Calculated properties

1T-VSe2 | r2SCAN0 (remark: in its own antiferromagnetic order) | magnetization M 0.0 Bohr magnetons per atom
GdCd4O(BO3)3 in Cm, #8 | r2SCAN+D4 | computed minimum direct band gap 2.76 eV
CsCl-type CsBr in Pm-3m, #221 | r2SCAN+D4 | unit-cell edge length a 4.303 Å [experiment: a = 4.28 Å (CsCl type)]
Co2TiGa in Fm-3m | r2SCANh | μ_spin(Co) 1.49 μB
hexagonal LaBr3 | optB86b-vdW | computed minimum direct band gap 3.04 eV [experiment: band gap = 5.9 eV]
PtPb in P63/mmc | GGA-PBE | unit-cell edge length a 4.383 Å | length of lattice vector c 5.557 Å [experiment: a = 4.25, c = 5.46 Å (NiAs type (B8))]
CaMgSi in Pnma, #62 | LAK | unit-cell edge length a 7.446 Å | cell length b 4.419 Å | length of lattice vector c 8.227 Å [experiment: a = 7.475, b = 4.427, c = 8.315 Å (296 K, diffraction, on the paper's own axes)]
Heusler Ni2HfAl | RPBE | μ_spin(Ni) 0.00 μB
Zr2Co in I4/mcm, #140 | r2SCANh (remark: in its own antiferromagnetic order) | magnetization M 0.0 Bohr magnetons per atom
bixbyite In2O3 | PET-OMat (a learned potential that was trained on PBE), at its own relaxed structure and not DFT's | ΔH_f -1.6 eV/atom [experiment: formation enthalpy = -925.8 kJ/mol, or -1.919 eV/atom (298 K, Kubaschewski thermochemical tables)]
Heusler Ni2MnSn | optB88-vdW | magnetization M 1.0 Bohr magnetons per atom [experiment: saturation moment per atom = 1.05 μB (L2_1 Heusler)]
NaLuS2 in R-3m, #166 | revPBE | computed bandgap 2.5 eV
tetragonal SrC2 in I4/mmm | revPBE | ΔH_f 0.0 eV/atom [experiment: formation enthalpy = -84.5 kJ/mol (tetragonal, 298 K)]
ThRh3 in Pm-3m, #221 | GGA-PBEsol | ΔH_f -0.7 eV/atom [experiment: formation enthalpy = -0.625 eV/atom (high-temperature direct synthesis calorimetry)]
SbO2 in Pna2_1, #33 | LDA | unit-cell edge length a 5.415 Å | cell length b 4.790 Å | length of lattice vector c 11.676 Å [experiment: a = 5.456, b = 4.814, c = 11.787 Å (diffraction, on the paper's own axes)]
GdNi in Cmcm | GGA-PBE | volume per atom 21 Å^3/atom [experiment: volume = 20.66 Å³/atom (diffraction)]
AgBiP2S6 in P-1, on the r2SCAN+rVV10 structure | G0W0@HSE06 | computed bandgap 2.2 eV [experiment: band gap = 1.7 eV (powder, 295 K, diffuse reflectance)]
marcasite FeTe2 in Pnnm, on the r2SCAN structure | B3LYP | computed minimum direct band gap 1.87 eV
Ca4LaO(BO3)3 in Cm, #8 | r2SCAN+rVV10 | computed bandgap 4.9 eV
spinel-type K2Cd(CN)4 | RPBE | unit-cell edge length a 13.376 Å [experiment: a = 12.87 Å (H1_1 (spinel type), diffraction)]
Mn2O3 in Pbca | revTPSS | ΔH_f -1.7 eV/atom [experiment: formation enthalpy = -958 kJ/mol, or -1.99 eV/atom (orthorhombic)]
Zr2Ga in I4/mcm, #140 | OFR2 | volume per atom 20 Å^3/atom [experiment: volume = 20.39 Å³/atom (diffraction)]
alpha-Ce3Al | MS2 | magnetization M 0.8 Bohr magnetons per atom
D022 TaPd3 in I4/mmm, #139 | LAK | magnetization M 0.0 Bohr magnetons per atom